Simulation summary

[SevenNet-l3i5 (machine-learned potential)] ZnHgF3 in R-3c: frequency of the lowest Γ-point optical mode (negative values denote imaginary frequencies) = -31.18 cm^-1
[HSE06@PBE] GaSe (gallium selenide) in P-6m2: computed E_gap = 1.52 eV [experiment: band gap 2.0 eV (300 K)]
[DFT (PBEsol)] ordered In0.5Ga0.25Al0.25P in Cm: average volume per atom = 22.8 Å3/atom
[hybrid DFT (HSE06)] WMoO6, sheet: computed smallest direct gap = 1.885 eV